Compound & Space group & System & measured & Functional & Remark & VBM depth below vacuum [eV] \\
\hline
SbVC2 & R3m & sheet, 2 layers & - & PBE+D3(BJ) & doubtful & 5.7 \\
Sn$_2$PbGeSe$_4$ & - & nanosheet & - & SCAN & doubtful & 4.5 \\
Ge$_2$NBr & - & nanosheet & - & HSEsol & - & 5.7 \\
ordered Hf$_{0.5}$Zr$_{0.5}$SnS$_4$ & Pm, monoclinic & nanosheet, number of layers: 2 & - & DFT-LDA & - & 6.8 \\
YTeF & R-3m & (11-20) surface, 4.1 Å film & - & GGA-PBEsol & - & 5.7 \\
4H-SiC & - & (10-10) surface plane, slab thickness 10.7 Å, H-passivated & - & r²SCAN & - & 5.2 \\
CdI2-type PtO$_2$ & - & nanosheet, number of layers: 4 & - & DFT-LDA & - & 7.2 \\
wurtzite InSb & - & (11-20) surface plane, d$_{slab}$ = 4.7 Å & InSb (F-43m): ionisation energy = 4.8 eV (sum of gap and electron affinity) & GGA-PBE & - & 5.0 \\
orthorhombic GeS & Pnma & sheet, 3 layers & GeS (orthorhombic layered, Pnma): ionisation energy = 5.74 eV (XPS) & rev-vdW-DF2 & - & 5.1 \\
ordered RbCl$_{0.5}$I$_{0.5}$ & P4/mmm, tetragonal & (110) surface plane, d$_{slab}$ = 14.6 Å & - & r²SCAN & - & 5.4 \\
VMo2ReS8 & - & atomically thin sheet & - & PBE+SOC & - & 5.8 \\
As2Se3 & C2/m & sheet, 2 layers & - & HSE06@PBE & - & 5.4 \\
ordered In$_{0.4}$Ga$_{0.6}$P & Cm, monoclinic & (010) surface plane, d$_{slab}$ = 4.0 Å & - & GGA-PBE & - & 5.5 \\
zincblende ZnS & F-43m, cubic & (110) surface plane, d$_{slab}$ = 3.8 Å & ionisation energy = 7.5 eV ((110) face, photoemission) & GGA-PBEsol & - & 6.1 \\
SnGeSi$_4$ & Imm2, orthorhombic & (010) surface plane, slab thickness 18.0 Å, H-passivated & - & GGA-PBEsol & - & 4.1 \\
ordered In$_{0.6}$Ga$_{0.4}$P$_{0.6}$As$_{0.4}$ & R3m, rhombohedral & (11-20) surface plane, d$_{slab}$ = 8.2 Å & - & r²SCAN & - & 5.4 \\
BAs & - & nanosheet & - & GGA-PBEsol & - & 5.0 \\
BN & P-6m2, hexagonal & nanosheet, number of layers: 4 & - & r²SCAN & doubtful & 6.1 \\
Ga$_2$NAs & R3m, rhombohedral & (11-20) surface plane, d$_{slab}$ = 3.6 Å & - & GGA-PBEsol & - & 5.5 \\
GeBiSbSe$_4$ & R3m, rhombohedral & nanosheet, 1 layer thick & - & PW91 & doubtful & 5.1 \\
In$_6$PN$_5$ & P31m, trigonal & (10-10) surface plane, d$_{slab}$ = 10.9 Å & - & HSE & doubtful: the step to a band edge, which was taken from another method's bands, may not hold here & 5.4 \\
ordered In$_{0.5}$Ga$_{0.5}$S & R3m, rhombohedral & nanosheet, number of layers: 2 & - & PBE+D3(BJ) & doubtful & 5.7 \\
rhombohedral Bi$_2$Se$_3$ & R-3m, rhombohedral & nanosheet, number of layers: 2 & - & PBEsol+D3(BJ) & - & 5.6 \\
HfThSi$_2$O$_8$ & I-4m2, tetragonal & (100) surface plane, d$_{slab}$ = 10.3 Å & - & HSE & - & 8.1 \\
MgZnO2 & P3m1 & (11-20) surface, 9.8 Å film & - & HSE06@PBE & - & 7.2 \\
Te-I & - & (0001) surface plane, d$_{slab}$ = 6.0 Å & Te (P3121): ionisation energy = 4.9 eV (sum of gap and electron affinity) & BLYP & - & 5.1 \\
AlN & - & (110) film, about 11 Å thick, with Sc for the outermost Al & - & HSE & - & 4.1 \\
Bi4Sb2STe8 & C2/m & sheet, 1 layer & - & rVV10 & - & 5.4 \\
magnesium zinc oxide (MgZn$_2$O$_3$) & Imm2, orthorhombic & (010) surface plane, d$_{slab}$ = 19.4 Å & - & LAK & - & 6.4 \\
titanium oxide (TiO$_2$) & Pnma, orthorhombic & (010) surface plane, d$_{slab}$ = 5.6 Å & TiO2 (phase not stated): ionisation energy = 7.3 eV & GGA-PBEsol & - & 7.9 \\
HgGeBr$_6$ & - & nanosheet & - & HSE06@PBE & - & 7.6 \\
CaBrCl & P2/m, monoclinic & (110) surface plane, d$_{slab}$ = 10.6 Å & - & DFT-LDA & - & 6.8 \\